Calculated properties

1. TaB4 (tantalum tetraboride) (space group P63/mmc, no. 194): HSE06 hybrid DFT (remark: without LO-TO splitting) highest-frequency Γ mode without LO–TO splitting 954 cm-1
2. rock-salt ZnTe (space group Fm-3m): RPA@r²SCAN enthalpy of formation -0.28 eV/atom [measured: ZnTe (F-43m): formation enthalpy = -120 kJ/mol (298 K, thermochemical tables)]
3. InAl2N3 (space group P3m1, no. 156), +2.25% biaxial strain parallel to (10-10): HISS calculated smallest valence-to-conduction band gap at the same k-point 2.584 eV
4. CsCl-type cobalt aluminide: DFT (PBEsol) average volume per atom 11.2 Å³/atom
5. Cu2CdSiSTeSe2 (space group Cm): DFT (PBEsol) calculated E_gap 0.45 eV
6. MgSc2O (space group R-3m, no. 166): HSE06 hybrid DFT enthalpy of formation -1.51 eV/atom
7. Ca2MnAg3Ge4 (space group C222, no. 21): SevenNet-l3i5 (machine-learned potential) polycrystalline transverse sound velocity 1.861 km/s, ΘD (elastic) 228.5 K
8. TiCr3 (space group Immm, no. 71): r²SCAN+rVV10 average volume per atom 12.3 Å³/atom